1. C8Si4VZr3 in P1: DFT (PBEsol) volume 12.1 Å³/atom
2. Cu3Sn in P63/mmc, +2.4% (11-20) biaxial strain: DFT (r2SCAN) volume 14.4 Å³/atom [experiment: unstrained Cu3Sn (Cmcm): volume 14.29 Å³/atom (293 K, diffraction)]
3. C8H8N18O8 in P-1, -1% (001) biaxial strain: r2SCAN+D4 volume 10.0 Å³/atom [experiment: unstrained C8H8N18O8 (P-1): volume 10.31 Å³/atom (85 K, diffraction)]
4. BiCs2I6In in Fm-3m, +1.5% (111) biaxial strain: DFT-LDA volume 45.4 Å³/atom
5. Lu in P63/mmc, -0.75% uniaxial strain along [11-20]: SevenNet-l3i5 (machine-learned potential) volume 29.5 Å³/atom [experiment: unstrained Lu (P63/mmc): volume 29.50 Å³/atom (diffraction)]
6. NV2 in I41/amd: DFT (r2SCAN) volume 10.6 Å³/atom
7. As3S4SbTe2 in Cm: PET-MAD-S 1.6 (machine-learned potential) volume 31.8 Å³/atom
8. MnFe3Ni12 in P4/mmm: CHGNet 0.3.0 (machine-learned potential) volume 11.0 Å³/atom
9. CaCd2S3 in C2/m: hybrid DFT (HSE06) volume 21.2 Å³/atom
10. CaGePt2Zn in P4/nmm: PET-OMat-S (machine-learned potential) volume 18.9 Å³/atom
11. Al5CuIrNb in P3m1: DFT (PBEsol) volume 15.5 Å³/atom
12. MnRu2 in P-3m1: TM (remark: not the ground state) volume 13.3 Å³/atom
13. Cu2HgSe4Si in I-42m: DFT (PBEsol) volume 22.0 Å³/atom
14. AgPt6Zr in P4/mmm, -1.2% (001) biaxial strain: EAM (force field) volume 16.1 Å³/atom
15. Kr in P63/mmc: rVV10 volume 42.3 Å³/atom
16. Al3As5BGa in R3m, ordered, space group R3m, 7% unlike pairs: PET-MAD-S 1.6+D3(BJ) (machine-learned potential) volume 20.7 Å³/atom